Calculated properties

PBE run on m-hafnium dioxide, uniaxially strained by +0.8% along [010] finished: average volume per atom = 11.8 Å³ per atom [measured: unstrained HfO2 (P21/c): volume 11.53 Å³/atom (diffraction)]
PBE+D3(BJ) run on aluminium arsenate (P3₂21) (remark: doubtful) finished: harmonic mean of the directional hole effective masses = 6.237 mₑ
PBE run on Zn₂SSe (P-4m2), biaxially strained by +1.5% in the (110) plane finished: calculated energy band gap = 1.36 eV
PBEsol run on Nb₂LiNaO₆ (R3), biaxially strained by +3% in the (11-20) plane finished: calculated energy band gap = 3.86 eV